- CaTl2CdF6 (space group P4/mmm), pressurized to 3 GPa: r²SCAN V/N 17 Å³ per atom
- CuAg5 (space group Cmmm), -3% isotropic strain within the (001) plane: SevenNet-l3i5 (machine-learned potential) V/N 17 Å³ per atom
- PbSnS3 (space group Pm-3m), pressurized to 12 GPa: SevenNet-0 (machine-learned potential) V/N 22 Å³ per atom
- Sc2Cu2GeSiSb2 (space group P-4m2): r²SCAN-L V/N 19 Å³ per atom
- Li3BiTe4 (space group I4/mmm): PET-MAD-S 1.6 (machine-learned potential) V/N 28 Å³ per atom
- CaCu2TiS4 (space group I222), pressurized to 3 GPa: PET-OMAD-S (machine-learned potential) V/N 18 Å³ per atom
- rhombohedral Bi, +2% isotropic strain within the (10-10) plane: PET-OMAD-S (machine-learned potential) V/N 35 Å³ per atom; vs lab value: unstrained Bi (R-3m): volume = 34.99 Å³/atom (4 K, diffraction)
- Na3InCl6 (space group R3), pressurized to 1 GPa: HSE06 V/N 25 Å³ per atom